Computed values

r²SCAN gives ZrCuSiAs-type LaMnAsO (space group P4/nmm) (remark: without scattering by spins) a lattice thermal conductivity along a at 300 K by the Boltzmann equation in r2SCAN of 13.39 W/(m K), a lattice thermal conductivity along b at 300 K by the Boltzmann equation in r2SCAN of 13.39 W/(m K), a lattice thermal conductivity along c at 300 K by the Boltzmann equation in r2SCAN of 5.29 W/(m K), a mean lattice thermal conductivity with one isotope of each element at 300 K by the Boltzmann equation in r2SCAN of 10.69 W/(m K) and a lattice thermal conductivity in its best direction at 300 K by the Boltzmann equation in r2SCAN of 13.39 W/(m K).
r²SCAN+rVV10 gives Ga4GeAs2Te (space group I-42m) a lattice thermal conductivity along a at 300 K by the Boltzmann equation in r2SCAN of 17.42 W/(m K), a lattice thermal conductivity along b at 300 K by the Boltzmann equation in r2SCAN of 17.42 W/(m K), a lattice thermal conductivity along c at 300 K by the Boltzmann equation in r2SCAN of 15.29 W/(m K), a free path beyond which half of the heat is carried at 300 K by the Boltzmann equation in r2SCAN of 150.6 nm, a mean lattice thermal conductivity with one isotope of each element at 300 K by the Boltzmann equation in r2SCAN of 17.15 W/(m K) and a share of the heat-carrying phonons' scattering that is by four-phonon collisions at 300 K by the Boltzmann equation in r2SCAN of 9.5 %.
r²SCAN+rVV10 gives Bi4In2Se9 (space group P-3c1) a lattice thermal conductivity along a at 300 K by the Boltzmann equation in r2SCAN of 0.72 W/(m K), a lattice thermal conductivity along b at 300 K by the Boltzmann equation in r2SCAN of 0.72 W/(m K), a lattice thermal conductivity along c at 300 K by the Boltzmann equation in r2SCAN of 0.88 W/(m K), a free path beyond which half of the heat is carried at 300 K by the Boltzmann equation in r2SCAN of 16.9 nm, a mean lattice thermal conductivity with one isotope of each element at 300 K by the Boltzmann equation in r2SCAN of 0.78 W/(m K) and a share of the heat-carrying phonons' scattering that is by four-phonon collisions at 300 K by the Boltzmann equation in r2SCAN of 10.4 %.
r²SCAN predicts that SrPt3O6 (space group Cmmm) has a lattice thermal conductivity along a at 300 K by the Boltzmann equation in r2SCAN of 37.80 W/(m K), a lattice thermal conductivity along b at 300 K by the Boltzmann equation in r2SCAN of 33.95 W/(m K), a lattice thermal conductivity along c at 300 K by the Boltzmann equation in r2SCAN of 43.77 W/(m K), a free path beyond which half of the heat is carried at 300 K by the Boltzmann equation in r2SCAN of 135.8 nm, a mean lattice thermal conductivity with one isotope of each element at 300 K by the Boltzmann equation in r2SCAN of 39.04 W/(m K) and a share of the heat-carrying phonons' scattering that is by four-phonon collisions at 300 K by the Boltzmann equation in r2SCAN of 7.3 %.
r²SCAN gives Ca4Al2Si2O11 (space group C2) a lattice thermal conductivity along a at 300 K by the Boltzmann equation in r2SCAN of 3.76 W/(m K), a lattice thermal conductivity along b at 300 K by the Boltzmann equation in r2SCAN of 3.21 W/(m K), a lattice thermal conductivity along c at 300 K by the Boltzmann equation in r2SCAN of 3.63 W/(m K), a free path beyond which half of the heat is carried at 300 K by the Boltzmann equation in r2SCAN of 9.6 nm, a mean lattice thermal conductivity with one isotope of each element at 300 K by the Boltzmann equation in r2SCAN of 3.50 W/(m K) and a share of the heat-carrying phonons' scattering that is by four-phonon collisions at 300 K by the Boltzmann equation in r2SCAN of 12.7 %.
r²SCAN+rVV10 predicts that TlCuTiS3 (space group P21/m) has a lattice thermal conductivity along a at 300 K by the Boltzmann equation in r2SCAN of 0.82 W/(m K), a lattice thermal conductivity along b at 300 K by the Boltzmann equation in r2SCAN of 2.36 W/(m K), a lattice thermal conductivity along c at 300 K by the Boltzmann equation in r2SCAN of 0.91 W/(m K), a free path beyond which half of the heat is carried at 300 K by the Boltzmann equation in r2SCAN of 7.2 nm, a mean lattice thermal conductivity with one isotope of each element at 300 K by the Boltzmann equation in r2SCAN of 1.39 W/(m K) and a share of the heat-carrying phonons' scattering that is by four-phonon collisions at 300 K by the Boltzmann equation in r2SCAN of 19.0 %.
r²SCAN predicts that SrAl9ZrO15(BO3) (space group P63/m) has a lattice thermal conductivity along a at 300 K by the Boltzmann equation in r2SCAN of 6.34 W/(m K), a lattice thermal conductivity along b at 300 K by the Boltzmann equation in r2SCAN of 6.34 W/(m K), a lattice thermal conductivity along c at 300 K by the Boltzmann equation in r2SCAN of 8.55 W/(m K), a free path beyond which half of the heat is carried at 300 K by the Boltzmann equation in r2SCAN of 37.3 nm, a mean lattice thermal conductivity with one isotope of each element at 300 K by the Boltzmann equation in r2SCAN of 7.22 W/(m K) and a share of the heat-carrying phonons' scattering that is by four-phonon collisions at 300 K by the Boltzmann equation in r2SCAN of 3.6 %.
r²SCAN gives Zn2Ge2AsP3 (space group C2) a lattice thermal conductivity along a at 300 K by the Boltzmann equation in r2SCAN of 27.60 W/(m K), a lattice thermal conductivity along b at 300 K by the Boltzmann equation in r2SCAN of 25.53 W/(m K), a lattice thermal conductivity along c at 300 K by the Boltzmann equation in r2SCAN of 29.68 W/(m K), a free path beyond which half of the heat is carried at 300 K by the Boltzmann equation in r2SCAN of 370.3 nm, a mean lattice thermal conductivity with one isotope of each element at 300 K by the Boltzmann equation in r2SCAN of 29.47 W/(m K) and a share of the heat-carrying phonons' scattering that is by four-phonon collisions at 300 K by the Boltzmann equation in r2SCAN of 7.4 %.
r²SCAN gives karrooite (MgTi2O5) (space group Cmcm) a lattice thermal conductivity along a at 300 K by the Boltzmann equation in r2SCAN of 10.89 W/(m K), a lattice thermal conductivity along b at 300 K by the Boltzmann equation in r2SCAN of 9.31 W/(m K), a lattice thermal conductivity along c at 300 K by the Boltzmann equation in r2SCAN of 9.70 W/(m K), a free path beyond which half of the heat is carried at 300 K by the Boltzmann equation in r2SCAN of 67.6 nm, a mean lattice thermal conductivity with one isotope of each element at 300 K by the Boltzmann equation in r2SCAN of 10.01 W/(m K) and a share of the heat-carrying phonons' scattering that is by four-phonon collisions at 300 K by the Boltzmann equation in r2SCAN of 7.0 %.
r²SCAN gives YGaTeO6 (space group P-31c) a lattice thermal conductivity along a at 300 K by the Boltzmann equation in r2SCAN of 11.61 W/(m K), a lattice thermal conductivity along b at 300 K by the Boltzmann equation in r2SCAN of 11.61 W/(m K), a lattice thermal conductivity along c at 300 K by the Boltzmann equation in r2SCAN of 9.16 W/(m K), a free path beyond which half of the heat is carried at 300 K by the Boltzmann equation in r2SCAN of 54.3 nm, a mean lattice thermal conductivity with one isotope of each element at 300 K by the Boltzmann equation in r2SCAN of 10.88 W/(m K) and a share of the heat-carrying phonons' scattering that is by four-phonon collisions at 300 K by the Boltzmann equation in r2SCAN of 2.7 %.
r²SCAN+rVV10 gives AgIn2AsS2 (space group I-4m2) a lattice thermal conductivity along a at 300 K by the Boltzmann equation in r2SCAN of 1.80 W/(m K), a lattice thermal conductivity along b at 300 K by the Boltzmann equation in r2SCAN of 1.80 W/(m K), a lattice thermal conductivity along c at 300 K by the Boltzmann equation in r2SCAN of 0.67 W/(m K), a free path beyond which half of the heat is carried at 300 K by the Boltzmann equation in r2SCAN of 8.9 nm, a mean lattice thermal conductivity with one isotope of each element at 300 K by the Boltzmann equation in r2SCAN of 1.43 W/(m K) and a share of the heat-carrying phonons' scattering that is by four-phonon collisions at 300 K by the Boltzmann equation in r2SCAN of 36.6 %.
r²SCAN predicts that wurtzite-derived Zn2PN3 has a lattice thermal conductivity along a at 300 K by the Boltzmann equation in r2SCAN of 29.53 W/(m K), a lattice thermal conductivity along b at 300 K by the Boltzmann equation in r2SCAN of 26.96 W/(m K), a lattice thermal conductivity along c at 300 K by the Boltzmann equation in r2SCAN of 33.69 W/(m K), a free path beyond which half of the heat is carried at 300 K by the Boltzmann equation in r2SCAN of 340.2 nm, a mean lattice thermal conductivity with one isotope of each element at 300 K by the Boltzmann equation in r2SCAN of 31.48 W/(m K) and a share of the heat-carrying phonons' scattering that is by four-phonon collisions at 300 K by the Boltzmann equation in r2SCAN of 5.3 %.
r²SCAN+rVV10 gives CuAl2AsSe2 (space group I-4m2) a lattice thermal conductivity along a at 300 K by the Boltzmann equation in r2SCAN of 10.83 W/(m K), a lattice thermal conductivity along b at 300 K by the Boltzmann equation in r2SCAN of 10.83 W/(m K), a lattice thermal conductivity along c at 300 K by the Boltzmann equation in r2SCAN of 5.22 W/(m K), a free path beyond which half of the heat is carried at 300 K by the Boltzmann equation in r2SCAN of 90.2 nm, a mean lattice thermal conductivity with one isotope of each element at 300 K by the Boltzmann equation in r2SCAN of 9.10 W/(m K) and a share of the heat-carrying phonons' scattering that is by four-phonon collisions at 300 K by the Boltzmann equation in r2SCAN of 17.3 %.
r²SCAN gives Rb2Li2SiO4 (space group P-1) a lattice thermal conductivity along a at 300 K by the Boltzmann equation in r2SCAN of 1.47 W/(m K), a lattice thermal conductivity along b at 300 K by the Boltzmann equation in r2SCAN of 1.43 W/(m K), a lattice thermal conductivity along c at 300 K by the Boltzmann equation in r2SCAN of 1.08 W/(m K), a free path beyond which half of the heat is carried at 300 K by the Boltzmann equation in r2SCAN of 12.0 nm, a mean lattice thermal conductivity with one isotope of each element at 300 K by the Boltzmann equation in r2SCAN of 1.33 W/(m K) and a share of the heat-carrying phonons' scattering that is by four-phonon collisions at 300 K by the Boltzmann equation in r2SCAN of 16.0 %.
r²SCAN gives BaTa2O3(PO4)2 (space group R-3c) a lattice thermal conductivity along a at 300 K by the Boltzmann equation in r2SCAN of 2.05 W/(m K), a lattice thermal conductivity along b at 300 K by the Boltzmann equation in r2SCAN of 2.05 W/(m K), a lattice thermal conductivity along c at 300 K by the Boltzmann equation in r2SCAN of 1.29 W/(m K), a free path beyond which half of the heat is carried at 300 K by the Boltzmann equation in r2SCAN of 7.2 nm, a mean lattice thermal conductivity with one isotope of each element at 300 K by the Boltzmann equation in r2SCAN of 1.81 W/(m K) and a share of the heat-carrying phonons' scattering that is by four-phonon collisions at 300 K by the Boltzmann equation in r2SCAN of 17.8 %.
r²SCAN gives Ga4AsP3 (space group P-43m) a lattice thermal conductivity along a at 300 K by the Boltzmann equation in r2SCAN of 50.47 W/(m K), a lattice thermal conductivity along b at 300 K by the Boltzmann equation in r2SCAN of 50.47 W/(m K), a lattice thermal conductivity along c at 300 K by the Boltzmann equation in r2SCAN of 50.47 W/(m K), a free path beyond which half of the heat is carried at 300 K by the Boltzmann equation in r2SCAN of 372.1 nm, a mean lattice thermal conductivity with one isotope of each element at 300 K by the Boltzmann equation in r2SCAN of 52.54 W/(m K) and a share of the heat-carrying phonons' scattering that is by four-phonon collisions at 300 K by the Boltzmann equation in r2SCAN of 9.2 %.
r²SCAN gives chalcopyrite CuAlS2 (space group I-42d) a lattice thermal conductivity along a at 300 K by the Boltzmann equation in r2SCAN of 7.02 W/(m K), a lattice thermal conductivity along b at 300 K by the Boltzmann equation in r2SCAN of 7.02 W/(m K), a lattice thermal conductivity along c at 300 K by the Boltzmann equation in r2SCAN of 6.85 W/(m K), a free path beyond which half of the heat is carried at 300 K by the Boltzmann equation in r2SCAN of 310.9 nm, a mean lattice thermal conductivity with one isotope of each element at 300 K by the Boltzmann equation in r2SCAN of 6.99 W/(m K) and a share of the heat-carrying phonons' scattering that is by four-phonon collisions at 300 K by the Boltzmann equation in r2SCAN of 15.1 %.
r²SCAN+rVV10 predicts that AgZnInSe3 (space group Cm) has a lattice thermal conductivity along a at 300 K by the Boltzmann equation in r2SCAN of 1.29 W/(m K), a lattice thermal conductivity along b at 300 K by the Boltzmann equation in r2SCAN of 1.58 W/(m K), a lattice thermal conductivity along c at 300 K by the Boltzmann equation in r2SCAN of 1.27 W/(m K), a free path beyond which half of the heat is carried at 300 K by the Boltzmann equation in r2SCAN of 14.0 nm, a mean lattice thermal conductivity with one isotope of each element at 300 K by the Boltzmann equation in r2SCAN of 1.39 W/(m K) and a share of the heat-carrying phonons' scattering that is by four-phonon collisions at 300 K by the Boltzmann equation in r2SCAN of 38.1 %.
r²SCAN gives Ca3WO6 (space group P21/c) a lattice thermal conductivity along a at 300 K by the Boltzmann equation in r2SCAN of 2.53 W/(m K), a lattice thermal conductivity along b at 300 K by the Boltzmann equation in r2SCAN of 2.62 W/(m K), a lattice thermal conductivity along c at 300 K by the Boltzmann equation in r2SCAN of 2.53 W/(m K), a free path beyond which half of the heat is carried at 300 K by the Boltzmann equation in r2SCAN of 21.6 nm, a mean lattice thermal conductivity with one isotope of each element at 300 K by the Boltzmann equation in r2SCAN of 2.61 W/(m K) and a share of the heat-carrying phonons' scattering that is by four-phonon collisions at 300 K by the Boltzmann equation in r2SCAN of 17.3 %.
r²SCAN predicts that delafossite AgAlO2 (space group R-3m) has a lattice thermal conductivity along a at 300 K by the Boltzmann equation in r2SCAN of 46.29 W/(m K), a lattice thermal conductivity along b at 300 K by the Boltzmann equation in r2SCAN of 46.29 W/(m K), a lattice thermal conductivity along c at 300 K by the Boltzmann equation in r2SCAN of 37.76 W/(m K), a free path beyond which half of the heat is carried at 300 K by the Boltzmann equation in r2SCAN of 48.3 nm, a mean lattice thermal conductivity with one isotope of each element at 300 K by the Boltzmann equation in r2SCAN of 43.94 W/(m K) and a share of the heat-carrying phonons' scattering that is by four-phonon collisions at 300 K by the Boltzmann equation in r2SCAN of 12.3 %.
r²SCAN+rVV10 gives NaGaTe2 (space group I4/mcm) a lattice thermal conductivity along a at 300 K by the Boltzmann equation in r2SCAN of 0.56 W/(m K), a lattice thermal conductivity along b at 300 K by the Boltzmann equation in r2SCAN of 0.56 W/(m K), a lattice thermal conductivity along c at 300 K by the Boltzmann equation in r2SCAN of 2.10 W/(m K), a free path beyond which half of the heat is carried at 300 K by the Boltzmann equation in r2SCAN of 6.5 nm, a mean lattice thermal conductivity with one isotope of each element at 300 K by the Boltzmann equation in r2SCAN of 1.10 W/(m K) and a share of the heat-carrying phonons' scattering that is by four-phonon collisions at 300 K by the Boltzmann equation in r2SCAN of 27.4 %.
r²SCAN+rVV10 predicts that Cs2Ag2ZrSe4 (space group C222) has a lattice thermal conductivity along a at 300 K by the Boltzmann equation in r2SCAN of 0.73 W/(m K), a lattice thermal conductivity along b at 300 K by the Boltzmann equation in r2SCAN of 0.54 W/(m K), a lattice thermal conductivity along c at 300 K by the Boltzmann equation in r2SCAN of 0.81 W/(m K), a free path beyond which half of the heat is carried at 300 K by the Boltzmann equation in r2SCAN of 14.3 nm, a mean lattice thermal conductivity with one isotope of each element at 300 K by the Boltzmann equation in r2SCAN of 0.70 W/(m K) and a share of the heat-carrying phonons' scattering that is by four-phonon collisions at 300 K by the Boltzmann equation in r2SCAN of 16.6 %.
r²SCAN+rVV10 gives CuSc2Se4 (space group Fd-3m) (remark: without scattering by electrons; metallic, and in good metals electrons carry most of the heat; the lattice part leaves out scattering by electrons, so may be too high) a lattice thermal conductivity along a at 300 K by the Boltzmann equation in r2SCAN of 5.55 W/(m K), a lattice thermal conductivity along b at 300 K by the Boltzmann equation in r2SCAN of 5.55 W/(m K), a lattice thermal conductivity along c at 300 K by the Boltzmann equation in r2SCAN of 5.55 W/(m K), a mean lattice thermal conductivity with one isotope of each element at 300 K by the Boltzmann equation in r2SCAN of 5.63 W/(m K) and a lattice thermal conductivity in its best direction at 300 K by the Boltzmann equation in r2SCAN of 5.55 W/(m K).
r²SCAN predicts that HgCdSeS (space group R3m) has a lattice thermal conductivity along a at 300 K by the Boltzmann equation in r2SCAN of 1.33 W/(m K), a lattice thermal conductivity along b at 300 K by the Boltzmann equation in r2SCAN of 1.33 W/(m K), a lattice thermal conductivity along c at 300 K by the Boltzmann equation in r2SCAN of 0.74 W/(m K), a free path beyond which half of the heat is carried at 300 K by the Boltzmann equation in r2SCAN of 7.6 nm, a mean lattice thermal conductivity with one isotope of each element at 300 K by the Boltzmann equation in r2SCAN of 1.14 W/(m K) and a share of the heat-carrying phonons' scattering that is by four-phonon collisions at 300 K by the Boltzmann equation in r2SCAN of 43.0 %.
r²SCAN predicts that BeCdSn2P4 (space group I-4) has a lattice thermal conductivity along a at 300 K by the Boltzmann equation in r2SCAN of 18.64 W/(m K), a lattice thermal conductivity along b at 300 K by the Boltzmann equation in r2SCAN of 18.64 W/(m K), a lattice thermal conductivity along c at 300 K by the Boltzmann equation in r2SCAN of 17.21 W/(m K), a free path beyond which half of the heat is carried at 300 K by the Boltzmann equation in r2SCAN of 394.0 nm, a mean lattice thermal conductivity with one isotope of each element at 300 K by the Boltzmann equation in r2SCAN of 19.52 W/(m K) and a share of the heat-carrying phonons' scattering that is by four-phonon collisions at 300 K by the Boltzmann equation in r2SCAN of 7.8 %.
r²SCAN+rVV10 gives PtTeICl (space group P21/m) a lattice thermal conductivity along a at 300 K by the Boltzmann equation in r2SCAN of 2.42 W/(m K), a lattice thermal conductivity along b at 300 K by the Boltzmann equation in r2SCAN of 3.70 W/(m K), a lattice thermal conductivity along c at 300 K by the Boltzmann equation in r2SCAN of 0.99 W/(m K), a free path beyond which half of the heat is carried at 300 K by the Boltzmann equation in r2SCAN of 11.3 nm, a mean lattice thermal conductivity with one isotope of each element at 300 K by the Boltzmann equation in r2SCAN of 2.36 W/(m K) and a share of the heat-carrying phonons' scattering that is by four-phonon collisions at 300 K by the Boltzmann equation in r2SCAN of 12.0 %.
r²SCAN gives ZnTe a lattice thermal conductivity along a at 300 K by the Boltzmann equation in r2SCAN of 18.97 W/(m K), a lattice thermal conductivity along b at 300 K by the Boltzmann equation in r2SCAN of 18.97 W/(m K), a lattice thermal conductivity along c at 300 K by the Boltzmann equation in r2SCAN of 18.97 W/(m K), a free path beyond which half of the heat is carried at 300 K by the Boltzmann equation in r2SCAN of 459.8 nm, a mean lattice thermal conductivity with one isotope of each element at 300 K by the Boltzmann equation in r2SCAN of 19.78 W/(m K) and a share of the heat-carrying phonons' scattering that is by four-phonon collisions at 300 K by the Boltzmann equation in r2SCAN of 23.3 %. Measurements on ZnTe (F-43m) find a thermal conductivity of 0.18 W/(cm K) (300 K, lattice part).
r²SCAN predicts that Al10Si2O19 (space group Pm) has a lattice thermal conductivity along a at 300 K by the Boltzmann equation in r2SCAN of 8.08 W/(m K), a lattice thermal conductivity along b at 300 K by the Boltzmann equation in r2SCAN of 35.48 W/(m K), a lattice thermal conductivity along c at 300 K by the Boltzmann equation in r2SCAN of 7.06 W/(m K), a free path beyond which half of the heat is carried at 300 K by the Boltzmann equation in r2SCAN of 29.4 nm, a mean lattice thermal conductivity with one isotope of each element at 300 K by the Boltzmann equation in r2SCAN of 16.91 W/(m K) and a share of the heat-carrying phonons' scattering that is by four-phonon collisions at 300 K by the Boltzmann equation in r2SCAN of 7.4 %.
r²SCAN predicts that Ce3Pt3Sb4 (space group I-43d) has a lattice thermal conductivity along a at 300 K by the Boltzmann equation in r2SCAN of 2.23 W/(m K), a lattice thermal conductivity along b at 300 K by the Boltzmann equation in r2SCAN of 2.23 W/(m K), a lattice thermal conductivity along c at 300 K by the Boltzmann equation in r2SCAN of 2.23 W/(m K), a free path beyond which half of the heat is carried at 300 K by the Boltzmann equation in r2SCAN of 58.5 nm, a mean lattice thermal conductivity with one isotope of each element at 300 K by the Boltzmann equation in r2SCAN of 2.24 W/(m K) and a share of the heat-carrying phonons' scattering that is by four-phonon collisions at 300 K by the Boltzmann equation in r2SCAN of 4.2 %.
r²SCAN+rVV10 gives Zn2Sn2SbAs3 (space group C2) a lattice thermal conductivity along a at 300 K by the Boltzmann equation in r2SCAN of 13.39 W/(m K), a lattice thermal conductivity along b at 300 K by the Boltzmann equation in r2SCAN of 12.41 W/(m K), a lattice thermal conductivity along c at 300 K by the Boltzmann equation in r2SCAN of 13.37 W/(m K), a free path beyond which half of the heat is carried at 300 K by the Boltzmann equation in r2SCAN of 220.1 nm, a mean lattice thermal conductivity with one isotope of each element at 300 K by the Boltzmann equation in r2SCAN of 13.32 W/(m K) and a share of the heat-carrying phonons' scattering that is by four-phonon collisions in r2SCAN with dispersion forces at 300 K of 10.8 %.
r²SCAN predicts that Cs3Cu3P2 (space group R-3m) has a lattice thermal conductivity along a at 300 K by the Boltzmann equation in r2SCAN of 0.69 W/(m K), a lattice thermal conductivity along b at 300 K by the Boltzmann equation in r2SCAN of 0.69 W/(m K), a lattice thermal conductivity along c at 300 K by the Boltzmann equation in r2SCAN of 0.57 W/(m K), a free path beyond which half of the heat is carried at 300 K by the Boltzmann equation in r2SCAN of 2.9 nm, a mean lattice thermal conductivity with one isotope of each element at 300 K by the Boltzmann equation in r2SCAN of 0.65 W/(m K) and a share of the heat-carrying phonons' scattering that is by four-phonon collisions at 300 K by the Boltzmann equation in r2SCAN of 27.4 %.
r²SCAN+rVV10 predicts that defect chalcopyrite CdIn2Te4 has a lattice thermal conductivity along a at 300 K by the Boltzmann equation in r2SCAN of 2.55 W/(m K), a lattice thermal conductivity along b at 300 K by the Boltzmann equation in r2SCAN of 2.55 W/(m K), a lattice thermal conductivity along c at 300 K by the Boltzmann equation in r2SCAN of 2.83 W/(m K), a free path beyond which half of the heat is carried at 300 K by the Boltzmann equation in r2SCAN of 54.2 nm, a mean lattice thermal conductivity with one isotope of each element at 300 K by the Boltzmann equation in r2SCAN of 2.67 W/(m K) and a share of the heat-carrying phonons' scattering that is by four-phonon collisions at 300 K by the Boltzmann equation in r2SCAN of 14.0 %. In the lab, CdIn2Te4 (I-4) shows a thermal conductivity of 1.2 W/(m K) (300 K).